Within DFT-PBEsol, MgAg4 (I4/m) is found to have a phonon contribution to the resistivity at T = 300 K along the best-conducting axis of 2.75 μΩ·cm, a maximum-to-minimum directional resistivity ratio of 1.04 and a square-wire resistivity ρ (w = 8 nm, T = 300 K) of 12.9 μΩ·cm.
Within DFT-PBEsol, Ge2Ru2Y (I4/mmm) is found to have a phonon contribution to the resistivity at T = 300 K along the best-conducting axis of 14.32 μΩ·cm, a maximum-to-minimum directional resistivity ratio of 1.96 and a square-wire resistivity ρ (w = 8 nm, T = 300 K) of 23.5 μΩ·cm.
Within DFT-r2SCAN, B4Hf3Hg (R-3m) is found to have a phonon contribution to the resistivity at T = 300 K along the best-conducting axis of 17.30 μΩ·cm, a maximum-to-minimum directional resistivity ratio of 3.70, an electrical resistivity due to phonon scattering at 77 K, calculated with Ziman's formula and the r2SCAN functional of 3.95 μΩ·cm, a phonon-limited (1/ρ)(dρ/dT) at T = 300 K from r2SCAN of 0.383 % per K, a r2SCAN Drude scattering time τ at 300 K of 14.9 fs and a r2SCAN plasma frequency of 3.79 eV.
HK3 (P-3m1) was studied in DFT-PBEsol, where its phonon contribution to the resistivity at T = 300 K along the best-conducting axis equals 7.51 μΩ·cm, its maximum-to-minimum directional resistivity ratio equals 115.96, its phonon-limited electrical resistivity at 77 K from the Ziman formula equals 1.71 μΩ·cm, its temperature coefficient of the phonon-limited resistivity at 300 K equals 0.41 % per K, its τ_Drude(300 K) equals 50.6 fs and its plasma frequency (PBEsol) equals 2.93 eV.
1T-IrTe2 was studied in DFT-r2SCAN, where its phonon contribution to the resistivity at T = 300 K along the best-conducting axis equals 37.63 μΩ·cm, its maximum-to-minimum directional resistivity ratio equals 2.08, its electrical resistivity due to phonon scattering at 77 K, calculated with Ziman's formula and the r2SCAN functional equals 9.22 μΩ·cm, its phonon-limited (1/ρ)(dρ/dT) at T = 300 K from r2SCAN equals 0.346 % per K, its r2SCAN Drude scattering time τ at 300 K equals 4.8 fs and its r2SCAN plasma frequency equals 4.76 eV. Measurements on it find a plasma energy of 4.84 eV (roughly, in the basal plane, at 300 K, by optical reflectance, on a single crystal).
Ca2Ni2GaC (Immm) was studied in DFT-r2SCAN, where its phonon contribution to the resistivity at T = 300 K along the best-conducting axis equals 7.41 μΩ·cm.
Within DFT-PBEsol, ThP (Fm-3m) is found to have a phonon contribution to the resistivity at T = 300 K along the best-conducting axis of 11.82 μΩ·cm, a maximum-to-minimum directional resistivity ratio of 1.00, a phonon-limited electrical resistivity at 77 K from the Ziman formula of 1.84 μΩ·cm, a temperature coefficient of the phonon-limited resistivity at 300 K of 0.37 % per K, a τ_Drude(300 K) of 13.3 fs and a plasma frequency (PBEsol) of 5.57 eV.
ScSiH (Cmcm) was studied in DFT-r2SCAN, where its phonon contribution to the resistivity at T = 300 K along the best-conducting axis equals 13.49 μΩ·cm.
RuTcTi2 (P4/mmm) was studied in DFT-r2SCAN, where its phonon contribution to the resistivity at T = 300 K along the best-conducting axis equals 11.98 μΩ·cm, its maximum-to-minimum directional resistivity ratio equals 1.66, its electrical resistivity due to phonon scattering at 77 K, calculated with Ziman's formula and the r2SCAN functional equals 1.58 μΩ·cm, its phonon-limited (1/ρ)(dρ/dT) at T = 300 K from r2SCAN equals 0.381 % per K, its r2SCAN Drude scattering time τ at 300 K equals 12.4 fs and its r2SCAN plasma frequency equals 5.35 eV.
Within DFT-PBEsol, D022 Al3Ta is found to have a phonon contribution to the resistivity at T = 300 K along the best-conducting axis of 23.39 μΩ·cm, a maximum-to-minimum directional resistivity ratio of 1.01, a phonon-limited electrical resistivity at 77 K from the Ziman formula of 2.09 μΩ·cm, a temperature coefficient of the phonon-limited resistivity at 300 K of 0.41 % per K, a τ_Drude(300 K) of 52.0 fs and a plasma frequency (PBEsol) of 2.00 eV.
Ag5Mg (P-3m1) was studied in DFT-PBEsol, where its phonon contribution to the resistivity at T = 300 K along the best-conducting axis equals 2.67 μΩ·cm, its maximum-to-minimum directional resistivity ratio equals 1.03 and its square-wire resistivity ρ (w = 8 nm, T = 300 K) equals 10.4 μΩ·cm.
Within DFT-PBEsol, BaCo2Ga9 (P6/mmm) is found to have a phonon contribution to the resistivity at T = 300 K along the best-conducting axis of 15.18 μΩ·cm, a maximum-to-minimum directional resistivity ratio of 1.82, a phonon-limited electrical resistivity at 77 K from the Ziman formula of 3.86 μΩ·cm, a temperature coefficient of the phonon-limited resistivity at 300 K of 0.36 % per K, a τ_Drude(300 K) of 21.6 fs and a plasma frequency (PBEsol) of 3.23 eV.